Simulation summary

Calculations on Fe$_{2}$NaSb$_{2}$ (I4/mmm) with DFT-PBEsol yield a unit cell dimension a of 3.469 angstrom, a c of 17.04 angstrom, a ρ of 6.127 g cm⁻³, a mean distance to the closest neighbouring atom of 2.697 angstrom, a minimum distance from Fe to its nearest neighbors of 2.453 angstrom and a longest Fe–neighbour distance in the first coordination sphere of 2.601 angstrom.

Calculations on PtZn$_{3}$ (I4/mmm) with HSE12 yield a volume of 14.2 Å³ per atom.

Calculations on MnGaNO (Pca21) with DFT-PBEsol (remark: not the ground state) yield a volume of 12.2 Å³ per atom.

When InNbO4 (P2/c) is measured, a = 4.836, b = 5.771, c = 5.144 Å (powder X-ray diffraction, on the paper's own axes). Calculations on indium niobate (InNbO$_{4}$) (P2/c) ([010] axis strained uniaxially by +0.5%) with DFT (r2SCAN) yield a unit cell dimension a of 4.851 angstrom, a cell length b of 5.833 angstrom, a c of 5.154 angstrom, a ρ of 6.190 g cm⁻³, a mean distance to the closest neighbouring atom of 1.956 angstrom and a minimum distance from Nb to its nearest neighbors of 1.885 angstrom.

Calculations on AgCu$_{2}$I$_{4}$ (P$\bar{4}$2m) (+1% (110) biaxial strain) with DFT-PBEsol yield a calculated energy gap of 0.00 eV.

Calculations on Hf4TiSSe9 (P3m1) with vdW-DF2 yield a calculated energy gap of 0.19 eV.

With hybrid DFT (HSE06), we obtain for indium(III) antimonide (InSb) (R$\bar{3}$m) a N(E) within ~0.2 eV of E$_{F}$ of 0.503 states/eV per atom and an average Fermi velocity of 11.68 10⁵ m/s.

Calculations on BiLa$_{4}$S$_{7}$ (P$\bar{4}$m2) with SevenNet-0 (machine-learned potential) yield a ΔH$_{f}$ of -1.72 eV atom⁻¹.

Calculations on Cl$_{2}$Rb (I4/mmm) (-1.5% (110) biaxial strain) with DFT (r2SCAN) yield a directional harmonic mean hole mass ⟨1/m$_{h}$*⟩⁻¹ of 1.167 m0, an E(ε) − E(0) of 1.325 meV per atom and a direction-averaged in-plane stress σ$_{ip}$ (positive for tension) of -0.421 GPa.

With BLYP, we obtain for Mn$_{3}$TiV$_{6}$Zr$_{2}$ (Immm) (+1% axial strain along [001] at fixed cross-section) a calculated energy gap of 0.00 eV.

Calculations on Mg$_{3}$Pb$_{2}$S$_{4}$Se (R3m) with DFT (r2SCAN) yield an average electron effective mass of 0.81 m0.

Calculations on Ag$_{2}$CuNiSn$_{4}$ (C2/m) with SG4 yield a N(E) within ~0.2 eV of E$_{F}$ of 0.358 states/eV per atom.

With DFT-PBEsol, we obtain for Ag$_{2}$Ba$_{2}$SSe$_{4}$Zr (Cm) a ΔH$_{f}$ of -1.29 eV atom⁻¹.

Calculations on Ir$_{3}$Sc$_{4}$ (R$\bar{3}$m) ([11$\bar{2}$0] axis strained uniaxially by -0.5%) with DFT (r2SCAN) yield a calculated energy gap of 0.00 eV.

With PET-MAD-S 1.6 (machine-learned potential), we obtain for B20 iron monosilicide (-3% (110) biaxial strain) an E(ε) − E(0) of 28.51 meV per atom and a direction-averaged in-plane stress σ$_{ip}$ (positive for tension) of -14.61 GPa.

With DFT (r2SCAN), we obtain for Mo$_{5}$Ni$_{2}$ (C2/m) a volume of 14.3 Å³ per atom.